Calculated properties

Ta3KSi6N12 (space group P-62m); DFT-r2SCAN; volume per atom 12 Å3/atom
NiFe2Si3 (space group P212121); DFT-r2SCAN; volume per atom 11 Å3/atom
Sr4GeSi3O16H8 (space group P1); DFT-r2SCAN; volume per atom 11 Å3/atom
CuCa15O16 (space group C2/m); r2SCAN0; volume per atom 13 Å3/atom
CaLaCo2Al4 (space group P21/m); DFT-PBEsol; volume per atom 18 Å3/atom
SnW17V4TaAs (space group I4mm); DFT-r2SCAN; volume per atom 16 Å3/atom
Ni5Al6 (space group Immm); DFT-r2SCAN; volume per atom 13 Å3/atom
MnNi3N (space group Pm-3m); DFT-r2SCAN; volume per atom 11 Å3/atom
Sc2SiTe (space group R-3m); DFT-PBEsol; volume per atom 22 Å3/atom
Ti13Nb3As12 (space group R3); DFT-r2SCAN; volume per atom 16 Å3/atom
Ta4Hf3Ba8O24 (space group Cmmm); DFT-r2SCAN; volume per atom 15 Å3/atom
aluminum (space group P-3m1); DFT-r2SCAN; volume per atom 16 Å3/atom [expt.: Al (Fm-3m): volume 16.41 Å³/atom (diffraction)]
Ta3LaSe6 (space group P63/mcm); r2SCAN+rVV10; volume per atom 23 Å3/atom
Tl3Pd5 (space group Pmma); DFT-r2SCAN; volume per atom 18 Å3/atom
Sr2TiGeO6 (space group P4/mmm); r2SCAN+rVV10; volume per atom 11 Å3/atom
Ni5Ta (space group F-43m); DFT-r2SCAN; volume per atom 12 Å3/atom
Mo2Rh (space group P21/m); DFT-r2SCAN; volume per atom 15 Å3/atom
Sn6HgAs18 (space group R-3m); r2SCAN+rVV10; volume per atom 25 Å3/atom
Nb4Hf2Ge6Sb5Te (space group P4/nmm); DFT-r2SCAN; volume per atom 20 Å3/atom
SrBiO3 (space group P21/c); DFT-r2SCAN; volume per atom 15 Å3/atom [expt.: volume 15.38 Å³/atom (diffraction)]
Ir9La4B2 (space group P-3m1); r2SCAN+rVV10; volume per atom 17 Å3/atom
Zn2HgSi8P2 (space group P-3m1); r2SCAN+rVV10; volume per atom 21 Å3/atom
KIr4Al3Ge (space group P4/nmm); r2SCAN+rVV10; volume per atom 17 Å3/atom
Ta4Ge2C3 (space group P-3m1); DFT-r2SCAN; volume per atom 13 Å3/atom
Cu2Ni10Y5 (space group Imm2); DFT-r2SCAN; volume per atom 16 Å3/atom
Zr6Bi6LiS19Cl5 (space group Pmn21), no spin; r2SCAN+rVV10; volume per atom 25 Å3/atom
SnLa2F8 (space group R-3m); DFT-r2SCAN; volume per atom 15 Å3/atom
Pd4Rh3As10P4 (space group P21/c); DFT-r2SCAN; volume per atom 17 Å3/atom
HgW5Ta2Ti (space group P4/nmm); DFT-r2SCAN; volume per atom 17 Å3/atom
MoKTe2 (space group P-1); r2SCAN+rVV10; volume per atom 27 Å3/atom
Zn5Be16Pd3 (space group P-43m); DFT-r2SCAN; volume per atom 10 Å3/atom
Ag2V2C (space group P-3m1); DFT-r2SCAN; volume per atom 14 Å3/atom